DFT results

rVV10 gives C₂H₁₈CdN₂O₁₂S₂ (P1̄) (under 1 GPa pressure) (remark: doubtful: the cell isn't fully relaxed) a calculated direct gap E_g,dir of 4.648 eV.
PBEsol predicts that BiGaCo₂Nb₂ (I4̄2d) (remark: without LO-TO splitting) has a maximum zone-center phonon frequency (no LO-TO splitting) of 288 cm-1.
PBEsol+DMFT gives Co₂Na₅S₄Br (I4mm) a calculated band-gap energy of 2.19 eV.
In the lab, unstrained InCuTe2 (I-42d) shows a band gap of 1.06 eV. r2SCAN0 predicts that InCuTe₂ (I4̄2d) (uniaxial [001] strain of -2.25%) has a calculated band-gap energy of 1.84 eV.